Crystal  Symmetry  measured  Theory  Cell volume per atom [Å3/atom]
Mn$_2$Ru$_2$Al intermetallic  I4/mmm  -  DFT (r2SCAN)  13.5
Mg5Fe3H20  I-4  -  DFT (r2SCAN)  7.0
TiTaB$_4$ (titanium tantalum boride)  Immm  -  DFT (r2SCAN)  8.8
Al2Mo4O9  P-3  -  r2SCAN+U  10.7
Be$_8$SiB$_4$  R3m  -  DFT (r2SCAN)  7.9
BaCdSb$_2$ (barium cadmium antimonide)  P4$_2$/mmc  -  DFT (r2SCAN)  34.8
NaPbTe  P-3m1  -  optB86b-vdW  40.4
ZrNbMoS$_5$ (zirconium niobium molybdenum sulfide)  P3m1  -  r2SCAN+rVV10  18.7
FeRh$_3$PdAl$_5$ intermetallic  P4mm  -  DFT (r2SCAN)  13.1
SrVO$_3$F  P2$_1$/c  -  DFT (r2SCAN)  13.4
LaTa$_2$NbN$_6$ (lanthanum tantalum niobium nitride)  Cm  -  DFT (r2SCAN)  13.2
Zr2Co3RhIn2  Pn-3m  -  DFT (r2SCAN)  16.1
SrCoSb$_2$S$_5$  Cmcm  -  DFT (r2SCAN)  25.5
K$_2$CoN (potassium cobalt nitride)  I4/mcm  -  DFT (r2SCAN)  27.4
Mg3Rh2Sb4  P1  -  r2SCAN+rVV10  23.0
CaPb(CO$_3$)$_2$  P-1  -  DFT (r2SCAN)  13.2
Nb2Cr2Mn2Ga3C3  C2/c  -  DFT (r2SCAN)  12.3
Fe$_5$SiB$_2$  I4/mcm  -  DFT (r2SCAN)  9.9
HgIn$_2$GeAs$_4$  I-4  -  DFT (r2SCAN)  27.0
Sc$_2$TiSnO$_6$ (scandium titanium tin oxide)  R-3  -  r2SCAN+rVV10  13.6
Ca$_3$MoO$_5$ (calcium molybdenum oxide)  C2/m  -  DFT (r2SCAN)  13.8
BiSc$_2$AlTe$_5$ (bismuth scandium aluminum telluride)  Pm  -  r2SCAN+rVV10  32.7
baddeleyite-type TaON  -  volume 10.76 Å³/atom (diffraction)  B3LYP  10.9
SrScAlTiO6  P21  -  DFT (r2SCAN)  10.6